DFT results

Zn₂AsI (R3m) by PBE+D3(BJ) → CBM effective mass 0.09 m_e
ZrHfSrBaO₆ (F4̄3m) by SCAN → CBM effective mass 0.50 m_e
MgZnSn2O6 (R3) by PBE+D3(BJ) → CBM effective mass 0.22 m_e
YAl3N4 (C2/m), on the lattice of YSc3N4 by DFT (PBEsol) → CBM effective mass 0.57 m_e
SnSSe (Cc), -0.8% uniaxial strain along [010] by DFT (r2SCAN) → CBM effective mass 0.32 m_e
defect chalcopyrite Ga₂ZnS₄, -1% [100] uniaxial strain by GLLB-SC → CBM effective mass 0.25 m_e
GaScMgO₄ (R3m), +1.5% [0001] uniaxial strain by TPSS → CBM effective mass 0.40 m_e
In2GaAlN4 (Cm), +1.5% uniaxial strain along [100] by DFT (PBE) → CBM effective mass 0.10 m_e
BaSrPb2O6 (Pmma), Pmma order with 67% unlike pairs by DFT (PBEsol) → CBM effective mass 0.47 m_e
Li2TaNbO6 (R3), -1% uniaxial strain along [0001] by DFT (PBEsol) (remark: doubtful) → CBM effective mass 1.23 m_e
wurtzite InP by DFT (r2SCAN) → CBM effective mass 0.08 m_e; vs measured: InP (P63mc): electron mass = 0.078 m_e (nanostructure, along c, magneto-photoluminescence up to 29 T)
MoWO₆ (P4cc) by DFT (PBE) (remark: doubtful) → CBM effective mass 0.24 m_e
AlScLa₂O₆ (P4/mmm) by DFT (PBEsol) → CBM effective mass 0.58 m_e
beta-Si₃N₄ (P6₃/m), +2.4% strain along the [11̄00] axis, no transverse cell relaxation by GFN1-xTB (tight binding) → CBM effective mass 1.26 m_e; vs measured: Si3N4 (amorphous): electron mass = 0.5 m_e (film, approximate value)
Bi₂YO₄Cl (P4/mmm), +1.5% [001] uniaxial strain by DFT (PBE) → CBM effective mass 0.28 m_e
ZrHfO₄ (P4/nbm), keeping the HfTiO₄ lattice by DFT (PBEsol) → CBM effective mass 0.77 m_e
Sc₂Ge₂Se₅ (P3̄m1) by DFT-LDA → CBM effective mass 0.23 m_e
MoLaSrRbO₆ (F4̄3m) by SCAN → CBM effective mass 0.76 m_e
α-V2O5 (Pmmn) by DFT (PBEsol) → CBM effective mass 2.53 m_e
Li₃Te₄SbO₁₂ (P1) by DFT (PBE) → CBM effective mass 1.08 m_e
GaTlO₂ (P4mm) by DFT (r2SCAN) → CBM effective mass 0.26 m_e
Ga₂Zn₂CdO₆ (R3m) by DFT (PBE) → CBM effective mass 0.14 m_e
InS, two-dimensional crystal, uniaxial strain of +0.8% in the sheet plane, transverse to the shortest primitive vector by PBEsol+D3(BJ) → CBM effective mass 0.23 m_e
SiPCl (P1), -1.6% uniaxial strain along [001] by r²SCAN+D3(BJ) (remark: doubtful) → CBM effective mass 0.88 m_e
Tl₉Sb₂AsS₉ (P3m1), under biaxial strain of +3% in the (112̄0) plane, other dimensions fixed by revPBE (remark: doubtful) → CBM effective mass 0.45 m_e
Cu₂PbO₂ (I4₁/amd) by DFT (PBE) → CBM effective mass 0.37 m_e
InAlAg₂Te₄ (I4̄) by AM05 → CBM effective mass 0.08 m_e
MnSiCO (Cm), under biaxial strain of +1.5% in the (001) plane, other dimensions fixed by DFT (PBE) → CBM effective mass 1.60 m_e
Mg₄GeSiO₈ (P3m1) by DFT (r2SCAN) → CBM effective mass 0.44 m_e
δ-GaSe by DFT (r2SCAN) → CBM effective mass 0.14 m_e; vs measured: GaSe (phase not stated): electron mass = 0.3 m_e (along c, direct-gap conduction band minimum)
GaInBi₂O₆ (P6̄m2) by DFT (PBE) → CBM effective mass 0.41 m_e
Cu2GaAlO4 (P2/m) by PBE+D3 → CBM effective mass 0.53 m_e